Computed values

Fe3CoPt3Ni5 (space group Pmm2, no. 25) | GGA-PBE | volume 12 Å³/atom
HfSeTe, free-standing 2D crystal | PW91 | electron affinity 4.8 eV
HfZrSnSiO8 (space group Pmmm, no. 47), +4.5% shear strain between [010] and [100] | GGA-PBEsol | mean distance to the nearest neighbour 1.961 Å | shortest distance from Zr to its first shell of neighbours 2.038 Å | longest distance from Zr to its first shell of neighbours 2.160 Å
Hf2ZrS6 (space group P-3m1, no. 164), -0.75% uniaxial strain along [1-100] | PBE+D3(BJ) | lattice constant a 3.597 Å | lattice constant c 17.27 Å | density 5.471 g/cm³ | mean distance to the nearest neighbour 2.540 Å | shortest distance from S to its first shell of neighbours 2.536 Å | longest distance from S to its first shell of neighbours 2.553 Å
red copper oxide (Cu2O) (space group Pn-3m, no. 224) | PW91 | volume 13 Å³/atom; vs expt.: volume = 12.97 Å³/atom (diffraction)
FeTaO2Se2 (space group P2/m, no. 10), +0.75% uniaxial strain along [001] | PET-OMat-S (machine-learned potential) | energy relative to the unstrained cell 0.235 meV/atom | uniaxial stress, positive in tension 0.657 GPa
fcc Ca (space group Fm-3m) | MEAM (force field) | volume 43 Å³/atom; vs expt.: volume = 43.63 Å³/atom (299 K, diffraction)
CdMn2SnO6 (space group P-3m1, no. 164) | PET-OMat-S (machine-learned potential) | elastic constant C44 49.69 GPa
2H-WSe2 (space group P63/mmc), +0.8% uniaxial strain along [1-100] | PBE+D3(BJ) (remark: without LO-TO splitting) | highest zone-center phonon frequency 306 cm-1; vs expt.: unstrained WSe2 (P63/mmc): highest zone-centre phonon = 310 cm⁻¹ (resonant Raman scattering)
ZrTi2VSi4 (space group Pmm2, no. 25) | GGA-PBEsol | volume 15 Å³/atom
Y2GeSiO7 (space group Cm, no. 8) | WC | mean electron effective mass 0.47 m_e
sinoite (disilicon dinitride oxide), +1.5% biaxial strain in the (010) plane | GGA-PBE | hole mass (harmonic mean over directions) 2.084 m_e | mean in-plane stress, positive in tension 5.042 GPa
Ti3WGe3Si5 (space group P2) | PET-OMAD-S (machine-learned potential) (remark: without LO-TO splitting) | highest zone-center phonon frequency 403 cm-1
MnFeCo2Ni4 (space group Pmm2, no. 25), +0.5% biaxial strain in the (010) plane | GGA-PBE | longest distance from Fe to its first shell of neighbours 2.515 Å | strain normal to the (010) plane -0.610 %
lanthanum dititanate (La2Ti2O7) (space group Cmc2_1, no. 36), +3.6% shear strain between [010] and [100] | GGA-PBEsol | energy relative to the unstrained cell 3.682 meV/atom | shear stress 2.628 GPa
W3CrN4 (space group P3m1, no. 156) | PET-OMat-S (machine-learned potential) | formation energy -0.3 eV/atom
HfTi3O8 (space group Cmmm, no. 65) | GGA-PBE | volume 11 Å³/atom
InGaSe2 (space group R3m, no. 160) | PET-MAD-S 1.6+D3(BJ) (machine-learned potential) | lowest optical phonon at the zone centre (negative if imaginary) 45.70 cm⁻¹
Ba2ZrTiO6 (space group Amm2, no. 38) | GGA-PBEsol | density 6.120 g/cm³ | mean distance to the nearest neighbour 2.125 Å | lattice constant a 8.083 Å | lattice constant b 5.834 Å | lattice constant c 5.866 Å | mean distance from the Zr site to its 6 nearest neighbours 2.081 Å
NaYBi6 (space group P4/mmm, no. 123), at 6 GPa | RPBE | density of states within about 0.2 eV of the Fermi level 0.443 states/eV per atom
Sr2HfTiO6 (space group Pmm2, no. 25), +3% biaxial strain in the (100) plane, other dimensions held | GGA-PBEsol | mean distance to the nearest neighbour 2.092 Å | shortest distance from Hf to its first shell of neighbours 2.011 Å | longest distance from Hf to its first shell of neighbours 2.169 Å
LiFe6Ga4 (space group R-3m), -4.5% biaxial strain in the (0001) plane, other dimensions held | GGA-PBEsol | net magnetic moment 1.0 μB/atom
potassium chlorostannate (K2SnCl6) (space group Fm-3m, no. 225), +2.4% uniaxial strain along [110] | PW91 | mean electron effective mass 0.53 m_e
NaNbCl6, sheet | HSE06@PBE | ionization energy 8.6 eV
GaAlN2 (space group P3m1) | GGA-PBE | hole mass (harmonic mean over directions) 0.665 m_e
WSSe (space group R3m, no. 160) | DFT-LDA | volume 18 Å³/atom
Ge3Si3N8 (space group Cc, no. 9) | GGA-PBE | volume 12 Å³/atom
GaBO2S (space group Ima2, no. 46) | GGA-PBEsol | mean electron effective mass 0.36 m_e
gadolinium scandium oxide (GdScO3) (space group Pnma, no. 62), +3% biaxial strain in the (001) plane, other dimensions held | MACE-MPA-0+D3(BJ) (machine-learned potential) | energy relative to the unstrained cell 25.30 meV/atom | mean in-plane stress, positive in tension 10.14 GPa
MoSi2C3 (space group P3m1), +1.5% biaxial strain in the (0001) plane, other dimensions held | GGA-PBEsol | mean distance to the nearest neighbour 1.931 Å | shortest distance from Si to its first shell of neighbours 1.890 Å | longest distance from Si to its first shell of neighbours 1.967 Å
BiRuLa2O6 (space group R3) | HSE03 | computed band gap 0.0 eV
PbBi (space group C2/m), +1% uniaxial strain along [100] | GGA-PBE | lattice constant a 16.09 Å | lattice constant b 4.737 Å | lattice constant c 7.371 Å | density 9.872 g/cm³ | mean distance to the nearest neighbour 3.191 Å | shortest distance from Pb to its first shell of neighbours 3.142 Å